Computed values

Formula, Symmetry, System, Theory, Remark, Result, expt.
InNaO2, No. 166, -, DFT (PBE), -, volume 13 Å³/atom, -
WTiGe2, No. 99, -, DFT (r2SCAN), -, "resistivity times mean free path, ρλ (mean over directions) 11.76 10⁻¹⁶ Ω m²; resistivity times mean free path, ρλ (in the basal plane) 9.095 10⁻¹⁶ Ω m²; Poisson's ratio (Hill average) 0.271; longitudinal speed of sound in a polycrystal 5.363 km/s; transverse speed of sound in a polycrystal 3.005 km/s; elastic Debye temperature 399.2 K", -
half-Heusler TiNiGe, F-43m, -, DFT (PBEsol), -, bulk modulus 160 GPa, -
rock-salt NbC, -, -, DFT (r2SCAN), -, volume 11 Å³/atom, volume = 11.16 Å³/atom (diffraction)
NiAs-type NiTe, P63/mmc, -, WC+SOC, doubtful, density of states within about 0.2 eV of the Fermi level 0.531 states/eV per atom, -
B2PSb, No. 160, "+3% biaxial strain in the (0001) plane, other dimensions held", MACE-MPA-0+D3(BJ) (machine-learned potential), -, lowest optical phonon at the zone centre (negative if imaginary) 127.7 cm⁻¹, -
NbTaTiC3, No. 107, -, PET-OMat-S (machine-learned potential), -, elastic constant C44 148.5 GPa; Poisson's ratio (Hill average) 0.239; longitudinal speed of sound in a polycrystal 7.589 km/s; transverse speed of sound in a polycrystal 4.447 km/s; elastic Debye temperature 660.2 K, -
TiN, -, -1% uniaxial strain along [111], MEAM (force field), -, "energy relative to the unstrained cell 1.392 meV/atom; uniaxial stress, positive in tension -4.673 GPa", -